First-principles data

Task: estimate the r2SCAN+D3(BJ) result for a neutral Te-on-Br antisite in SbTeBr [C2/m] (36 atoms per supercell).
Answer: calculated largest eigenvalue gap in the neighborhood of the Fermi level 0.968 eV and calculated ε(lowest unoccupied) − ε(highest occupied) 0.000 eV

Task: estimate the HISS result for ZnLiBO3 [P-1].
Answer: calculated largest eigenvalue gap in the neighborhood of the Fermi level 6.558 eV and calculated ε(lowest unoccupied) − ε(highest occupied) 6.558 eV

Q: What does HSE12s give for a vanadium-for-Cu substitution in rhombohedral β-CuCNS (6.25% V doping) (remark: doubtful)?
A: The calculated largest eigenvalue gap in the neighborhood of the Fermi level is 1.920 eV.
As measured, undoped CuCNS (beta, hexagonal (rhombohedral), R3m) has a band gap of 3.6 eV (powder, UV-visible absorption).

Task: estimate the HSE06 hybrid DFT result for Si substituting for Cu in stannite Cu2HgGeS4 [I-42m] (10% Si) (remark: doubtful).
Answer: calculated largest eigenvalue gap in the neighborhood of the Fermi level 0.583 eV
Experiment gives undoped Cu2HgGeS4 (high-temperature orthorhombic, Pmn21) a band gap of 1.6 eV.

Q: What does mBJ give for a neutral As interstitial in zinc blende AlAs [F-43m] (54 atoms per supercell)?
A: The calculated largest eigenvalue gap in the neighborhood of the Fermi level is 0.594 eV and the calculated ε(lowest unoccupied) − ε(highest occupied) is 0.000 eV.
In experiments on undoped AlAs (F-43m), the band gap is 2.16 eV (298 K).

Q: What does HSE06 hybrid DFT give for a Sc-for-Lu substitution (site 2 of 3) in Lu3YLa2O9 [P3m1] (1 out of 9)?
A: The calculated largest eigenvalue gap in the neighborhood of the Fermi level is 5.457 eV and the calculated ε(lowest unoccupied) − ε(highest occupied) is 5.457 eV.

Q: What does HISS give for a Mn-for-Co substitution in SnCoF6 [R-3] (1 out of 4)?
A: The calculated largest eigenvalue gap in the neighborhood of the Fermi level is 4.964 eV, the calculated ε(lowest unoccupied) − ε(highest occupied) is 4.964 eV, the total spin magnetic moment of the cell is 14 Bohr magnetons and the largest on-site spin moment is 4.466 Bohr magnetons.

Task: estimate the DFT (PBEsol) result for a Si-for-Mg substitution in NaCl-type MgSe (1 out of 27).
Answer: calculated largest eigenvalue gap in the neighborhood of the Fermi level 1.511 eV and calculated ε(lowest unoccupied) − ε(highest occupied) 1.511 eV
Measurements on undoped MgSe (zinc blende, F-43m) find a band gap of 4.05 eV (300 K).

Task: estimate the DFT-LDA result for F substituting for O (site 2 of 4) in CuSeO4 [P-1] (1 in 24) (remark: doubtful).
Answer: calculated largest eigenvalue gap in the neighborhood of the Fermi level 1.642 eV and calculated ε(lowest unoccupied) − ε(highest occupied) 0.345 eV

Q: What does HSE06 hybrid DFT give for a Se-for-Hg substitution in cinnabar (HgS) [P3221] (1 out of 12)?
A: The calculated largest eigenvalue gap in the neighborhood of the Fermi level is 1.850 eV and the calculated ε(lowest unoccupied) − ε(highest occupied) is 1.850 eV.
In the lab, undoped HgS (cinnabar (alpha), P3121) shows a band gap of 2.1 eV (direct).

Task: estimate the DFT-LDA result for a neutral Rb interstitial in RbMgIrCl6 [P312] (27-atom cell).
Answer: calculated largest eigenvalue gap in the neighborhood of the Fermi level 1.685 eV and calculated ε(lowest unoccupied) − ε(highest occupied) 0.000 eV

Task: estimate the BLYP result for triclinic WCuO4 [P-1] (remark: not the ground state).
Answer: calculated largest eigenvalue gap in the neighborhood of the Fermi level 1.820 eV and calculated ε(lowest unoccupied) − ε(highest occupied) 0.000 eV
Experiment gives WCuO4 (P-1) a band gap of 2.3 eV.

Task: estimate the HSE06 hybrid DFT result for ThCaI6 [R-3].
Answer: calculated largest eigenvalue gap in the neighborhood of the Fermi level 3.958 eV and calculated ε(lowest unoccupied) − ε(highest occupied) 3.958 eV

Q: What does GW (G0W0 from r2SCAN) give for a neutral Ba interstitial in VBa2PO7 [Cm] (33 atoms per supercell)?
A: The calculated largest eigenvalue gap in the neighborhood of the Fermi level is 3.369 eV and the calculated ε(lowest unoccupied) − ε(highest occupied) is 2.751 eV.

Q: What does r2SCAN+D3(BJ) give for an O-for-Se substitution in Sb2S2Se [R3m] (1 out of 7)?
A: The calculated largest eigenvalue gap in the neighborhood of the Fermi level is 0.660 eV and the calculated ε(lowest unoccupied) − ε(highest occupied) is 0.660 eV.
Measurements on Sb2S2Se (alloy, Pnma) find a band gap of 1.42 eV (film, optical transmission).

Task: estimate the r2SCAN meta-GGA result for an In-for-Sr substitution (site 2 of 2) in alpha-SrSiO3 (1 out of 6) (remark: doubtful).
Answer: calculated largest eigenvalue gap in the neighborhood of the Fermi level 2.267 eV

Task: estimate the HSE06 hybrid DFT result for ordered MgS0.25Te0.75 [Pmn21].
Answer: calculated largest eigenvalue gap in the neighborhood of the Fermi level 3.271 eV and calculated ε(lowest unoccupied) − ε(highest occupied) 3.271 eV

Task: estimate the HSE06 hybrid DFT result for stannite ZnCu2GeS4.
Answer: calculated largest eigenvalue gap in the neighborhood of the Fermi level 1.646 eV and calculated ε(lowest unoccupied) − ε(highest occupied) 1.646 eV
Experiment gives ZnCu2GeS4 (I-42m) a band gap of 2.25 eV (stannite, 300 K, direct).

Q: What does MS-PBEl give for Ba substituting for K in K3B6O10Cl [R3m] (1 in 9)?
A: The calculated largest eigenvalue gap in the neighborhood of the Fermi level is 4.216 eV and the calculated ε(lowest unoccupied) − ε(highest occupied) is 1.740 eV.

Task: estimate the r2SCAN meta-GGA result for the neutral Ga vacancy (site 2 of 3) in Ga5InAsSb5 [P2] (24 atoms per supercell).
Answer: calculated largest eigenvalue gap in the neighborhood of the Fermi level 0.229 eV and calculated ε(lowest unoccupied) − ε(highest occupied) 0.000 eV

Q: What does HSE06 hybrid DFT give for a Pt-for-Sn substitution in chalcopyrite SnZnP2 [I-42d] (1 out of 10)?
A: The calculated largest eigenvalue gap in the neighborhood of the Fermi level is 0.472 eV and the calculated ε(lowest unoccupied) − ε(highest occupied) is 0.000 eV.
Experiment gives undoped SnZnP2 (I-42d) a band gap of 1.45 eV (298 K).

Task: estimate the HSE06 hybrid DFT result for a Ge-for-Pb substitution (site 1 of 2) in SnPb3Se4 [Pmn21] (1 out of 12).
Answer: calculated largest eigenvalue gap in the neighborhood of the Fermi level 0.243 eV and calculated ε(lowest unoccupied) − ε(highest occupied) 0.243 eV

Q: What does DD-r2SCANH give for Pb substituting for Na in CsRbNa2Se2 [P4mm] (1 in 8) (remark: doubtful)?
A: The calculated largest eigenvalue gap in the neighborhood of the Fermi level is 1.877 eV.

Q: What does r2SCAN+D3(BJ)-ATM give for a P-for-Sn substitution in SnCa2O4 [Pbam] (1 out of 4)?
A: The calculated largest eigenvalue gap in the neighborhood of the Fermi level is 2.558 eV and the calculated ε(lowest unoccupied) − ε(highest occupied) is 0.000 eV.
In the lab, undoped SnCa2O4 (Pbam) shows a band gap of 5.05 eV.

Task: estimate the DFT-LDA result for a Cd-for-Ga substitution (site 4 of 4) in Al2Ga4BP7 [R3m] (1 out of 16) (remark: doubtful: the moment doesn't fit the electron count, so bands are partly filled on this k-mesh).
Answer: calculated largest eigenvalue gap in the neighborhood of the Fermi level 0.427 eV and calculated ε(lowest unoccupied) − ε(highest occupied) 0.000 eV

Task: estimate the DFT (PBEsol) result for ordered Cd0.75Zn0.25S0.25Se0.75 [Amm2].
Answer: calculated largest eigenvalue gap in the neighborhood of the Fermi level 0.706 eV and calculated ε(lowest unoccupied) − ε(highest occupied) 0.706 eV

Task: estimate the r2SCAN meta-GGA result for Ba substituting for La in Sr2LaTaO6 [P21/c] (1 in 4).
Answer: calculated largest eigenvalue gap in the neighborhood of the Fermi level 4.204 eV and calculated ε(lowest unoccupied) − ε(highest occupied) 0.000 eV

Task: estimate the HSE06 hybrid DFT result for a Br-for-S substitution in Cd3SSeTe [P63mc] (1 out of 6) (remark: doubtful).
Answer: calculated largest eigenvalue gap in the neighborhood of the Fermi level 0.625 eV

Q: What does DD-RSH-CAM give for a neutral Tl interstitial in GaNiTlF6 [P312] (27 atoms per supercell)?
A: The calculated largest eigenvalue gap in the neighborhood of the Fermi level is 4.880 eV, the calculated ε(lowest unoccupied) − ε(highest occupied) is 0.000 eV, the total spin magnetic moment of the cell is 5 Bohr magnetons and the largest on-site spin moment is 1.873 Bohr magnetons.

Task: estimate the DFT (PBEsol) result for a Sb-for-P substitution in a sheet of AgP2VS6 (1 out of 4) (remark: not the ground state; doubtful).
Answer: calculated largest eigenvalue gap in the neighborhood of the Fermi level 0.320 eV

Q: What does DD-RSH-CAM give for CuCsS [Cmcm]?
A: The calculated largest eigenvalue gap in the neighborhood of the Fermi level is 4.295 eV and the calculated ε(lowest unoccupied) − ε(highest occupied) is 4.295 eV.

Task: estimate the GW (G0W0 from HSE06) result for an Ag-for-Cu substitution in ordered CuInS1.5Te0.5 [C2] (1 out of 8).
Answer: calculated largest eigenvalue gap in the neighborhood of the Fermi level 0.775 eV and calculated ε(lowest unoccupied) − ε(highest occupied) 0.775 eV